DFT results

cubic ordered Hg0.75Cd0.25Te [P-43m]; r2SCAN+rVV10 (remark: only rough, in a semimetal); ratio of the second-greatest to the greatest of the three principal plasma energies: 1
orthorhombic ZnBa2S3 [Pnma]; r2SCAN+rVV10; formation energy: -2.0 eV per atom
orthorhombic Zn2HgSe3 [Imm2]; a photodiode's simulation (drift-diffusion, with HSE06's gap and carriers and r2SCAN+rVV10's spectrum); saturation current density: 1280.9 A/cm²; quantum efficiency at 850 nm: 87 %
CdGaSbS [R3m]; BSE on r2SCAN; linear dichroism of the S K edge: 0.06 Mb; depth of the S K edge's first peak under the conduction band by the Bethe-Salpeter equation: -1.5 eV
CuNiMnO4 [Imma]; r2SCAN+U; lowest optical vibration at Γ: 89 cm⁻¹
hexagonal Ni2Si3 [P6_3/mmc]; DFT (r2SCAN); volume: 13 Å³ per atom
Ca2ZrO4 [C2/m]; DD-RSH-CAM with spin-orbit coupling; computed band gap: 6.4 eV
orthorhombic ZnCu2SiS4(120) surface [Pmn2_1]; r2SCAN+rVV10; surface energy: 0.5 J/m²
Ba2InO3Cl [P4/nmm], temperature: 600, bands: hse06, carriers: holes, doping: 19; r2SCAN's bands fitted to HSE06's (with spin-orbit coupling); band gap of the bands used, in HSE06 with spin-orbit coupling: 3.40 eV
PbAl2O4 [Ama2], temperature: 300; hybrid DFT (HSE06); lattice thermal conductivity in its best direction at 300 K by the Boltzmann equation in HSE06: 2.78 W/(m K); mean lattice thermal conductivity with one isotope of each element at 300 K by the Boltzmann equation in HSE06: 2.25 W/(m K); share of the heat-carrying phonons' scattering that is by four-phonon collisions at 300 K by the Boltzmann equation in HSE06: 20.7 %; free path beyond which half of the heat is carried at 300 K by the Boltzmann equation in HSE06: 2.5 nm; lattice thermal conductivity along a at 300 K by the Boltzmann equation in HSE06: 2.07 W/(m K); lattice thermal conductivity along b at 300 K by the Boltzmann equation in HSE06: 2.78 W/(m K)
tetragonal MnLi2F6 [P4_2/mnm]; r2SCAN+U; volume: 10 Å³ per atom; vs experiment: MnLi2F6 (P-3m1): volume = 10.44 Å³/atom (diffraction)
tetragonal WFe2O6 [P4_2/mnm]; r2SCAN+U, with HSE06's ε∞; highest vibration at Γ, with the longitudinal shift: 851 cm⁻¹
monoclinic AlCdAgTe3 [Cm]; hybrid DFT (HSE06); computed least direct gap: 1.30 eV; density: 5.39 g/cm³; energy above competing phases: 21 meV/atom
Ag3Au2Sn [Fddd]; DFT (PBEsol); density: 13.08 g/cm³; energy above competing phases: 28 meV/atom; states at Fermi level: 0.27 per eV per atom
tetragonal V2NbP [P4_2/n]; DFT (r2SCAN); density: 6.65 g/cm³; energy above competing phases: 97 meV/atom; cohesive energy: 5.48 eV/atom; states at Fermi level: 0.60 per eV per atom
Zr6ZnSn [Pm-3]; r2SCAN with the coupling to phonons; Sommerfeld coefficient γ in r2SCAN: 31.91 mJ/(mol K²)